Computed values

With the learned potential PET-MAD, at its own relaxed structure and not DFT's, we obtain for Zr3N4 in I-4m2 a MLIP-relaxed volume of 12.13 Å³/atom, a formation energy from a machine learning potential at its own optimized geometries of -1.682 eV atom⁻¹ and an energy relative to competing phases from a machine-learning potential at its own optimized geometries of 142 meV per atom. In experiments on Zr3N4 (I-43d), the volume is 10.94 Å³/atom (diffraction).

With r2SCAN, we obtain for orthorhombic Zr$_3$CoC in Cmcm, No. 63 a bulk modulus K of 141 GPa.

Calculations on cubic Ca$_2$CrH$_6$ in Fm$\bar{3}$m, No. 225 with r2SCAN yield an atomic volume of 10.3 Å³/atom.

With r2SCAN, we obtain for FeCoAl4 in P4/mmm an atomic volume of 15.5 Å³/atom.

With r2SCAN, we obtain for monoclinic SrNiC in C2/m, No. 12 a heat of formation of -0.12 eV atom⁻¹.

Calculations on monoclinic TaPd$_2$Se$_4$ in C2/m, No. 12 with r2SCAN+rVV10 yield a calculated electronic band gap of 0.00 eV.

With HSE06, we obtain for cubic BN$_2$ in Pa$\bar{3}$, No. 205 a calculated electronic band gap of 0.00 eV.

With r2SCAN+rVV10, we obtain for rhombohedral Mg$_5$Se$_3$ in R$\bar{3}$m, No. 166 a heat of formation of -0.97 eV atom⁻¹.

Calculations on rhombohedral Ca$_7$SnO$_8$ in R3m, No. 160 (non-spin-polarized) with r2SCAN yield a heat of formation of -2.90 eV atom⁻¹.

With HSE06, we obtain for triclinic Mn$_2$TiWO$_6$ in P1, No. 1 an atomic volume of 11.2 Å³/atom.

Calculations on tetragonal W$_4$Si$_3$ in P4/nmm, No. 129 with r2SCAN yield a density of 13.59 g/cm³, a formation energy with respect to competing phases of 27 meV per atom, a cohesive energy of 6.73 eV atom⁻¹ and a density of states at the Fermi level of 0.32 per eV per atom.

With r2SCAN, we obtain for rhombohedral CoSn in R$\bar{3}$m, No. 166 an atomic volume of 20.2 Å³/atom.

Calculations on monoclinic SbB$_2$O$_3$F$_3$ in P2$_1$, No. 4 with diffusion Monte Carlo on cohesion (with LDA's fixed nodes) yield an E$_{coh}$ (DMC) of 5.40 eV atom⁻¹.

Calculations on NbV5Zn2 in P-4m2 with r2SCAN yield a heat of formation of 0.00 eV atom⁻¹.

Calculations on orthorhombic Sr$_2$PtGe in Amm2, No. 38 with r2SCAN+rVV10 yield an atomic volume of 28.1 Å³/atom.

Calculations on Cu5C2S in I4/mmm with r2SCAN yield a net magnetic moment μ of 0.00 μB per atom.

With DD-RSH-CAM with spin-orbit coupling, we obtain for Bi2O3 in P64 a calculated DD-RSH-CAM minimum direct gap minus fundamental gap of 0.10 eV.

With r2SCAN, we obtain for tetragonal FeCo$_2$Pd$_2$ in I4/mmm, No. 139 a net magnetic moment μ of 1.54 μB per atom.

With r2SCAN+U, we obtain for orthorhombic LiZn$_2$CoMn$_2$O$_8$ in C222$_1$, No. 20 a heat of formation of -1.82 eV atom⁻¹.

Calculations on tetragonal Zr$_2$Zn$_2$Sn in P4/mbm, No. 127 with r2SCAN yield a net magnetic moment μ of 0.00 μB per atom.

Calculations on monoclinic Au$_3$SbSe$_4$ in C2/c, No. 15 (non-spin-polarized) with r2SCAN+rVV10 yield an atomic volume of 24.4 Å³/atom.

Calculations on monoclinic Cu$_2$Ni$_2$Fe$_5$O$_{12}$ in C2/m, No. 12 with r2SCAN yield an atomic volume of 10.4 Å³/atom.

Calculations on Zn3Sc2N4 in P4/mmm with r2SCAN yield a calculated lowest direct bandgap of 0.64 eV.

With r2SCAN+rVV10, we obtain for MgSb2S4 in Cmc21 a density of 3.90 g/cm³, a formation energy with respect to competing phases of 0 meV per atom and a cohesive energy of 3.53 eV atom⁻¹.